Computed values

TiSe (space group Pnma), +0.8% uniaxial strain along [001] by DFT (r2SCAN) => calculated electronic band gap 0.00 eV
Al₂Ga₃N₃As₂ (space group No. 5), -1.5% isotropic strain within the (001) plane by DFT (PBEsol) => m_e* 0.31 m₀
NbWCoAl6 (space group P2) by DFT (r2SCAN) => mass per unit volume 6.162 g/cm3, average nearest-neighbor distance ⟨d_NN⟩ 2.554 Å, length of lattice vector a 4.788 Å, b-axis length 6.693 Å, unit cell dimension c 4.804 Å, lattice angle β of the conventional cell 119.4 deg
MnRuRhGe (space group No. 216), -1% isotropic strain within the (001) plane by DFT (PBEsol) => density of electronic states g(E) within roughly 0.2 eV on either side of the Fermi level 0.586 states/eV per atom, average v_F 2.295 10⁵ m/s, spin polarization near E_F 95.18 %, largest local spin magnetic moment μ_spin 3.313 μB, MCA energy (positive for easy-axis anisotropy) 0.014 meV atom⁻¹, MAE per unit volume (positive for easy-axis anisotropy) 0.175 MJ/m³
chalcopyrite silver gallium sulfide (space group No. 122), -0.8% isotropic strain within the (110) plane by PET-OMat-S (machine-learned potential) => V/N 21.9 Å³/atom [measured: unstrained AgGaS2 (I-42d): volume = 21.30 Å³/atom (diffraction)]
TaW6Mo (space group P4/mmm) by r2SCAN+rVV10 => V/N 16.0 Å³/atom
GdPt₃Ge (space group No. 99), constrained to the ScPt₃Ge lattice by HISS => density of electronic states g(E) within roughly 0.2 eV on either side of the Fermi level 0.313 states/eV per atom, spin polarization near E_F -7.35 %, largest local spin magnetic moment μ_spin 7.073 μB
LaLuS₃ (space group No. 62) by hybrid DFT (HSE06) => mass per unit volume 5.572 g/cm3, average nearest-neighbor distance ⟨d_NN⟩ 2.691 Å, length of lattice vector a 7.335 Å, b-axis length 9.902 Å, unit cell dimension c 6.731 Å, average S-site bond length (first coordination sphere) 2.752 Å
BaSeP₂O₈ (space group No. 12) by DFT (PBEsol) (remark: doubtful) => m_e* 0.99 m₀
ordered Ba₀.₅Ca₀.₅Cd₂As₂ (space group No. 65) by AK13 => m_e* 0.32 m₀
Ti6Ga2P (space group P-62m) by PET-OMat-S (machine-learned potential) (remark: without LO-TO splitting) => highest Γ-point phonon frequency 428 cm⁻¹
ordered Ba₀.₅Ca₁.₅ZnNAs (space group No. 6) by hybrid DFT (HSE06) => V/N 21.5 Å³/atom